DFT results

Task: estimate the r²SCAN+rVV10 result for TaCoIrAl5 (P2) (P2 order).
Answer: V/N 14.3 Å3/atom

Task: estimate the DFT (PBEsol) result for In8IrLa2 (P4/mmm).
Answer: V/N 24.5 Å3/atom
Measurements on it find a volume of 24.79 Å³/atom (293 K, diffraction).

Q: What does DFT (LDA) give for AlGa3BSb5 (R3m)?
A: The V/N is 25.8 Å3/atom.

Task: estimate the DFT (PBEsol) result for Al8Cu3CoRu4 (Amm2).
Answer: V/N 12.9 Å3/atom

Task: estimate the TM result for PtPdTi10 (C2/m).
Answer: V/N 16.3 Å3/atom

Task: estimate the DFT (PBEsol) result for ordered Sn1.25Si0.75Pb (P3m1) (2 GPa).
Answer: V/N 31.2 Å3/atom

Task: estimate the DFT (r2SCAN) result for Ni2ZrMg (P4/mmm) (P4/mmm-type order, 33% pairs of dissimilar atoms).
Answer: V/N 15.5 Å3/atom

Q: What does hybrid DFT (HSE06) give for Pt2NiCo (P-6m2)?
A: The V/N is 14.0 Å3/atom.

Q: What does DFT (PBEsol) give for SmSF (R-3m)?
A: The V/N is 19.8 Å3/atom.
In the lab, SmSF (P4/nmm) shows a volume of 17.18 Å³/atom (diffraction).

Q: What does DFT (PBEsol) give for Ni14CoMn (Amm2) (uniaxial [010] strain of -1.2%)?
A: The V/N is 10.4 Å3/atom.

Q: What does DFT (r2SCAN) give for CoLaSbS (R-3m)?
A: The V/N is 24.5 Å3/atom.

Q: What does DFT (PBEsol) give for Pd2Pt5Cd (I4/mmm)?
A: The V/N is 15.2 Å3/atom.

Task: estimate the DFT (PBEsol) result for PdFe5Cu2 (Imm2).
Answer: V/N 11.8 Å3/atom

Task: estimate the optB86b-vdW result for MoPd7 (P-6m2).
Answer: V/N 14.9 Å3/atom

Q: What does DFT (r2SCAN) give for HfZrTi2Si8 (Pm) (+1.6% biaxial strain in the (100) plane)?
A: The V/N is 15.8 Å3/atom.

Q: What does DFT (PBEsol) give for MnFeCo6Ga4 (I4/mmm)?
A: The V/N is 11.4 Å3/atom.

Task: estimate the DFT (r2SCAN) result for ordered Hg0.5Zn0.5S0.75Te0.25 (R3m) (under biaxial strain of +0.5% in the (11-20) plane).
Answer: V/N 24.8 Å3/atom

Task: estimate the PET-OMat-S (machine-learned potential) result for AlFeSi2 (Cmcm) (uniaxial [001] strain of +1.5%).
Answer: V/N 13.2 Å3/atom

Task: estimate the DFT (PBEsol) result for AlRbAsH (P63mc).
Answer: V/N 22.9 Å3/atom

Task: estimate the PET-OMat-S (machine-learned potential) result for Sm3LaN4 (Pm-3m).
Answer: V/N 16.9 Å3/atom

Q: What does SG4 give for Sc3C2 (R-3m) (5 GPa)?
A: The V/N is 15.3 Å3/atom.

Task: estimate the hybrid DFT (HSE06) result for ZnSnMg2O4 (P2/m) (4 GPa).
Answer: V/N 11.1 Å3/atom

Task: estimate the DFT (PBEsol) result for Al3Ru4Mo (Pmmm) (remark: doubtful: it relaxed to a cell whose proportions differ from the given one's by over 8%).
Answer: V/N 13.5 Å3/atom

Q: What does r²SCAN+rVV10 give for tetrafluorobenzene (P21/c) (8 GPa)?
A: The V/N is 8.3 Å3/atom.
Experiment gives C6H2F4 (P21/c) at ambient pressure a volume of 11.81 Å³/atom (173 K, diffraction).